DFT results

Crystal & Symmetry & System & experiment & Theory & Remark & Result \\
\hline
ordered Si$_{0.125}$Ge$_{0.875}$ & P-4m2, No. 115 & - & - & Tersoff (force field) & - & volume 22.3 Å³/atom \\
C$_4$H$_6$ & C2/m, No. 12 & -2.25% (001) biaxial strain & - & HISS & - & theoretical band gap 6.60 eV \\
Ti3Ir & P4/mmm & - & - & HSE06 & - & lowest optical phonon at the zone centre (negative if imaginary) 154.2 cm⁻¹ \\
K2 O4 P1 Tl1 & Imm2, No. 44 & - & - & HSE06 & - & formation energy -2.06 eV/atom \\
As2 Ba2 Cd1 & Ibam, No. 72 & - & As2 Ba2 Cd1 (Cmc21): volume 32.18 Å³/atom (150 K, diffraction) & HSE06 & - & volume 32.8 Å³/atom \\
Al2 As1 Bi1 H2 Rb2 & Pm, No. 6 & [010] axis strained uniaxially by -1.6% & - & r²SCAN & - & volume 25.8 Å³/atom \\
K2LiAg3V2O8 & P-4 & - & - & evGW0@PBEsol & - & theoretical band gap 3.50 eV \\
O2 Si1 & P-3m1, No. 164 & - & - & r²SCAN+D3(BJ) & doubtful & lattice constant c 4.546 Å \\
Pd1 Pt2 Ta3 & P4/mmm, No. 123 & - & - & PBEsol & - & formation energy -0.55 eV/atom \\
S5 Se2 Te1 Zr4 & Cm, No. 8 & - & - & rVV10 & - & formation energy -1.49 eV/atom \\
Ti2Fe2RhPdAl2 & P-4m2 & - & - & mBEEF & - & density of states within about 0.2 eV of the Fermi level 0.312 states/eV per atom; spin polarisation near the Fermi level 86.95 %; largest spin moment on one atom 1.043 μB \\
Co1 Cu4 Ni2 Pt1 & I4mm, No. 107 & - & - & optB88-vdW & - & net magnetic moment 0.30 μB/atom \\
reidite (ZrSiO$_4$) & - & under 16 GPa pressure & ZrSiO4 (I41/a) at ambient pressure: volume 9.81 Å³/atom (diffraction) & HSE06 & - & volume 9.2 Å³/atom \\
Sc2Co4SnGe & P4/nmm & - & - & r²SCAN+rVV10 & - & formation energy -0.40 eV/atom \\
Ca2 Cr1 O6 Sb1 & C2/m, No. 12 & parallel (FM) spin order & - & r²SCAN & - & volume 11.6 Å³/atom \\
Co2 In3 Ni1 & P4/mmm, No. 123 & - & - & LDA & - & net magnetic moment 0.15 μB/atom \\
IrPtNi4Si6 & Pmm2 & - & - & r²SCAN & - & volume 12.4 Å³/atom \\
Al6 Pt5 & Immm, No. 71 & - & - & MACE-MPA-0 (machine-learned potential) & - & bulk modulus 166 GPa \\
tetragonal SrSnO$_3$ & I4/mcm, No. 140 & -1.5% (001) biaxial strain & unstrained SrSnO3 (orthorhombic, Pnma): optical gap 3.88 eV (powder, UV-Vis reflectance) & HSE06 & - & theoretical band gap 3.78 eV \\
Au1 Ca1 Li3 & I4mm, No. 107 & - & - & WC & doubtful: it includes the strain energy of another functional's geometry & formation energy -0.32 eV/atom \\
Ir4 Ru3 & I4/mmm, No. 139 & at the lattice parameters of Ni$_3$Ir$_4$ & - & LDA & - & density of states within about 0.2 eV of the Fermi level 0.879 states/eV per atom \\
C8 Si6 Ta1 V1 & Pm, No. 6 & [100] axis strained uniaxially by -1.5% & - & optB88-vdW & - & density of states within about 0.4 eV of the Fermi level 0.241 states/eV per atom; spin polarisation near the Fermi level 3.00 %; largest spin moment on one atom 0.545 μB \\
Ag1 Cu1 Ge1 Hg1 Se4 & C2, No. 5 & - & - & mBEEF & - & theoretical band gap 0.00 eV \\
Co3 Mn5 Ti3 Zn1 & P3m1, No. 156 & - & - & PBEsol & - & theoretical band gap 0.00 eV \\
Ge1 Na2 Sn1 Zn2 & P-6m2, No. 187 & at the lattice parameters of Sr$_2$Zn$_2$GeSn & - & PBEsol & - & mean distance to the nearest neighbour 2.821 Å; mean distance from the Na site to its 12 nearest neighbours 3.407 Å \\
ordered MnS$_{0.5}$Te$_{0.5}$ & Pmc2$_1$, No. 26 & at the lattice parameters of Mg$_2$STe & - & HSE06 & - & net magnetic moment 2.50 μB/atom \\
K2 O4 Pb1 Sn1 & P-6m2, No. 187 & - & - & PBEsol & doubtful & hole mass (harmonic mean over directions) 8.969 m_e \\
Ga1 Li1 O4 Zn2 & I-42m, No. 121 & - & - & PBEsol & - & formation energy -1.79 eV/atom \\
ordered RuAs$_{1.5}$P$_{0.5}$ & Pm, No. 6 & +1.2% (001) biaxial strain & - & r²SCAN & - & theoretical band gap 0.48 eV \\
In1 Te4 Ti2 & P2/m, No. 10 & - & - & r²SCAN & - & density 5.512 g/cm³; mean distance to the nearest neighbour 2.864 Å; lattice constant a 6.669 Å; lattice constant b 3.850 Å; lattice constant c 8.460 Å; β of the conventional cell 91.17 ° \\
Rb3TaS4 & I-43m & on the lattice of Rb3TaSe4 & - & r²SCAN & - & theoretical smallest direct gap 2.994 eV \\
C$_2$H$_3$AgClN & P2$_1$/m, No. 11 & under 0.5 GPa pressure & - & TPSS & - & mean electron effective mass 1.77 m_e \\